## ZnZrIrNi in F-43m
r2SCAN meta-GGA results
crystallographic density D_x: 11.30 g/cc
average distance from each atom to its closest neighbor: 2.689 Å
a: 6.210 Å
mean Zn-site bond distance (CN = 8): 2.689 Å

## ordered HgGa0.5Al0.5 in C2/m
r2SCAN meta-GGA results
crystallographic density D_x: 9.997 g/cc
average distance from each atom to its closest neighbor: 2.833 Å
a: 8.451 Å
length of lattice vector b: 3.446 Å
c-axis lattice parameter: 5.846 Å
conventional-cell β: 103.7 deg

## TaAl in Cmmm
r2SCAN meta-GGA results
crystallographic density D_x: 10.43 g/cc
average distance from each atom to its closest neighbor: 2.821 Å
a: 3.844 Å
length of lattice vector b: 4.129 Å
c-axis lattice parameter: 4.173 Å
mean Ta-site bond distance (CN = 12): 2.864 Å

## TaP in Pnma
GGA-PBEsol results
crystallographic density D_x: 11.20 g/cc
average distance from each atom to its closest neighbor: 2.479 Å
a: 5.937 Å
length of lattice vector b: 3.298 Å
c-axis lattice parameter: 6.415 Å
mean Ta-site bond distance (CN = 6): 2.558 Å
measured: TaP (tetragonal, I41md): density 11.15 g/cm³

## BaSr2Pb3Se5S in P1
HSE06 hybrid DFT results
crystallographic density D_x: 6.139 g/cc
average distance from each atom to its closest neighbor: 3.042 Å
a: 7.667 Å
length of lattice vector b: 7.668 Å
c-axis lattice parameter: 7.670 Å
average nearest-neighbor distance around S (CN = 6): 3.083 Å

## MnAl4 in Im-3m
r2SCAN meta-GGA results
crystallographic density D_x: 3.024 g/cc
average distance from each atom to its closest neighbor: 2.440 Å
a: 5.635 Å
mean Al-site bond distance (CN = 2): 2.440 Å
measured: MnAl4 (phase not stated): density 3.624 g/cm³ (X-ray)

## TaWN2 in P31m
GGA-PBEsol results
crystallographic density D_x: 14.86 g/cc
average distance from each atom to its closest neighbor: 2.054 Å
a: 5.140 Å
c-axis lattice parameter: 5.755 Å
mean radius of the first coordination shell around the tungsten site: 2.097 Å

## Na2AgNbO4 in I-42m
r2SCAN meta-GGA results
crystallographic density D_x: 4.065 g/cc
average distance from each atom to its closest neighbor: 2.024 Å
a: 5.033 Å
c-axis lattice parameter: 10.02 Å
mean Ag-site bond distance (CN = 8): 2.947 Å

## Y2SnN2 in I4/mmm
GGA-PBEsol results
crystallographic density D_x: 6.402 g/cc
average distance from each atom to its closest neighbor: 2.333 Å
a: 3.410 Å
c-axis lattice parameter: 14.48 Å
mean Sn-site bond distance (CN = 2): 2.538 Å

## Sc3Ni2Zn in P4/mmm
r2SCAN meta-GGA results
crystallographic density D_x: 5.322 g/cc
average distance from each atom to its closest neighbor: 2.751 Å
a: 3.201 Å
c-axis lattice parameter: 9.672 Å
mean Ni-site bond distance (CN = 14): 2.933 Å

## Mg2AuAg in I-4m2
r2SCAN meta-GGA results
crystallographic density D_x: 8.330 g/cc
average distance from each atom to its closest neighbor: 2.823 Å
a: 3.993 Å
c-axis lattice parameter: 8.838 Å
shortest interatomic distance involving Au: 2.823 Å

## VIrSn in F-43m
r2SCAN meta-GGA results
crystallographic density D_x: 10.83 g/cc
average distance from each atom to its closest neighbor: 2.622 Å
a: 6.055 Å
mean Sn-site bond distance (CN = 4): 2.622 Å

## TaNbMoSi6 in P2
r2SCAN meta-GGA results
crystallographic density D_x: 7.047 g/cc
average distance from each atom to its closest neighbor: 2.549 Å
a: 4.709 Å
length of lattice vector b: 6.529 Å
c-axis lattice parameter: 4.749 Å
conventional-cell β: 119.7 deg

## MgHf4InN2 in P-6m2
r2SCAN meta-GGA results
crystallographic density D_x: 10.77 g/cc
average distance from each atom to its closest neighbor: 2.463 Å
a: 3.234 Å
c-axis lattice parameter: 15.00 Å
mean Hf-site bond distance (CN = 3): 2.240 Å

## Ba2NBr in R-3m
r2SCAN meta-GGA results
crystallographic density D_x: 5.219 g/cc
average distance from each atom to its closest neighbor: 2.964 Å
a: 4.138 Å
c-axis lattice parameter: 23.73 Å
mean Ba-site bond distance (CN = 3): 2.801 Å

## Rb4PdPtH4 in Cmmm
r2SCAN meta-GGA results
crystallographic density D_x: 4.586 g/cc
average distance from each atom to its closest neighbor: 2.190 Å
a: 6.082 Å
length of lattice vector b: 12.67 Å
c-axis lattice parameter: 6.083 Å
mean Rb-site bond distance (CN = 5): 3.024 Å

## disilver telluride (Ag2Te) in P212121
r2SCAN meta-GGA results
crystallographic density D_x: 8.159 g/cc
average distance from each atom to its closest neighbor: 2.808 Å
a: 4.533 Å
length of lattice vector b: 7.561 Å
c-axis lattice parameter: 8.155 Å
mean Te-site bond distance (CN = 7): 2.969 Å
measured: Ag2Te (hessite, P21/c): density 8.4 g/cm³

## K4CdP2 in R-3m
GGA-PBEsol results
crystallographic density D_x: 2.259 g/cc
average distance from each atom to its closest neighbor: 2.884 Å
a: 5.608 Å
c-axis lattice parameter: 26.79 Å
mean Cd-site bond distance (CN = 2): 2.385 Å
measured: a = 5.681 Å (single crystal, single-crystal X-ray diffraction)

## YCuSe2 in Pnma
r2SCAN meta-GGA results
crystallographic density D_x: 5.492 g/cc
average distance from each atom to its closest neighbor: 2.518 Å
a: 14.00 Å
length of lattice vector b: 4.103 Å
c-axis lattice parameter: 6.535 Å
mean Y-site bond distance (CN = 9): 3.045 Å
measured: YCuSe2 (trigonal, P-3): density 5.57 g/cm³ (X-ray)

## PtGeSe in Pca21
r2SCAN meta-GGA results
crystallographic density D_x: 10.33 g/cc
average distance from each atom to its closest neighbor: 2.468 Å
a: 6.053 Å
length of lattice vector b: 6.111 Å
c-axis lattice parameter: 6.025 Å
mean Ge-site bond distance (CN = 4): 2.471 Å
measured: density 10.52 g/cm³ (orthorhombic, X-ray density), a = 6.015, b = 6.072, c = 5.992 Å (on the paper's own axes)

## LaZnSi3 in I-4m2
GGA-PBEsol results
crystallographic density D_x: 5.204 g/cc
average distance from each atom to its closest neighbor: 2.607 Å
a: 4.505 Å
c-axis lattice parameter: 9.073 Å
mean radius of the first coordination shell around the silicon site: 2.478 Å

## WTaTe4 in R3m
r2SCAN+rVV10 results
crystallographic density D_x: 9.131 g/cc
average distance from each atom to its closest neighbor: 2.758 Å
a: 3.617 Å
c-axis lattice parameter: 42.13 Å
mean Ta-site bond distance (CN = 6): 2.780 Å

## Sr4Mg2Sb3As in Cm
r2SCAN meta-GGA results
crystallographic density D_x: 4.219 g/cc
average distance from each atom to its closest neighbor: 2.970 Å
a: 17.49 Å
length of lattice vector b: 4.664 Å
c-axis lattice parameter: 8.101 Å
conventional-cell β: 90.39 deg

## platinum digermanide (PtGe2) in Pnnm
r2SCAN meta-GGA results
crystallographic density D_x: 10.64 g/cc
average distance from each atom to its closest neighbor: 2.506 Å
a: 5.764 Å
length of lattice vector b: 6.230 Å
c-axis lattice parameter: 2.958 Å
mean Ge-site bond distance (CN = 6): 2.671 Å
measured: a = 5.779, b = 6.197, c = 2.914 Å (diffraction, on the paper's own axes)